With PBEsol, we obtain for spinel dicobalt titanate (space group Fd-3m) a cell volume per atom of 10.2 A^3/atom.
With PBE, we obtain for KNbSe3 (space group R3m) a cell volume per atom of 28.1 A^3/atom.
With PBE, we obtain for pyrochlore Hg2Nb2O7 (under biaxial strain of +1% in the (001) plane) a cell volume per atom of 13.5 A^3/atom.
Calculations on SnGeO2Se2 (space group Cmmm) with PBE yield a cell volume per atom of 17.9 A^3/atom.
With PET-OMAD-S+D3(BJ) (machine-learned potential), we obtain for HgZnSeTe (space group R3m) (-1% uniaxial strain parallel to [11-20]) a cell volume per atom of 27.2 A^3/atom.
With MEAM (force field), we obtain for hexagonal close-packed metallic rhodium (+1.6% uniaxial strain parallel to [11-20]) a cell volume per atom of 13.8 A^3/atom. Experimentally, unstrained Rh (Fm-3m) has a volume of 13.75 Å³/atom (diffraction).
Calculations on SrAuBi (space group P63/mmc) with PET-OMAD-S (machine-learned potential) yield a cell volume per atom of 28.9 A^3/atom. Experiment gives it a volume of 28.80 Å³/atom (diffraction).
Calculations on NbWS3Te (space group Pmm2) (+2.4% uniaxial strain parallel to [001]) with PBE+D3(BJ) yield a cell volume per atom of 19.8 A^3/atom.
With PBE, we obtain for Ba2TiSnO6 (space group Fm-3m) a cell volume per atom of 13.8 A^3/atom.
Calculations on InGa3As3Bi (space group Amm2) with PBEsol yield a cell volume per atom of 26.1 A^3/atom.
Calculations on In8SeSTe6 (space group Cmm2) with PET-MAD-S 1.6 (machine-learned potential) yield a cell volume per atom of 31.8 A^3/atom.
With PBEsol, we obtain for AgNbO3 (space group Pm-3m) a cell volume per atom of 12.3 A^3/atom. Experimentally, AgNbO3 (Pbcm) has a volume of 12.15 Å³/atom (292 K, diffraction).
Calculations on manganese(IV) oxide (MnO2) (space group P42nm) (under biaxial strain of -2% in the (001) plane) with PBE yield a cell volume per atom of 9.2 A^3/atom. In experiments on unstrained MnO2 (P42/mnm), the volume is 9.26 Å³/atom (diffraction).
With TPSS, we obtain for NaCu3O2 (space group R-3m) (under 10 GPa pressure) a cell volume per atom of 13.3 A^3/atom.
Calculations on Tm2SmNi4Ga4 (space group Immm) with PBE yield a cell volume per atom of 17.1 A^3/atom.
Calculations on NbV4C3 (space group P63/mmc) (at 5 GPa) with MACE-MPA-0 (machine-learned potential) yield a cell volume per atom of 10.8 A^3/atom.
Calculations on HfPdSe4 (space group P2/m) with rev-vdW-DF2 yield a cell volume per atom of 22.7 A^3/atom.
Calculations on B1 indium(II) selenide (under 1 GPa pressure) with revTPSS yield a cell volume per atom of 24.6 A^3/atom.
Calculations on TiPtS2Se2 (space group P2/m) with PBE+D3(BJ) yield a cell volume per atom of 19.7 A^3/atom.
Calculations on Hf3AlC2 MAX phase (space group P63/mmc) with r2SCAN+SOC yield a cell volume per atom of 15.2 A^3/atom.
Calculations on IrWO5 (space group Amm2) (+2% uniaxial strain parallel to [010]) with PBEsol yield a cell volume per atom of 13.1 A^3/atom.
With MACE-MPA-0 (machine-learned potential), we obtain for Zr3N2O3 (space group Cmc21) (+1.5% biaxial strain in the (001) plane) a cell volume per atom of 15.1 A^3/atom.
Calculations on Ca2AuN (space group Fm-3m) (under 10 GPa pressure) with MACE-MPA-0 (machine-learned potential) yield a cell volume per atom of 17.7 A^3/atom. In the lab, Ca2AuN (Cmcm) at ambient pressure shows a volume of 19.89 Å³/atom (diffraction).
With PBE+D3(BJ), we obtain for AuInAsCl (space group P3m1) a cell volume per atom of 29.1 A^3/atom.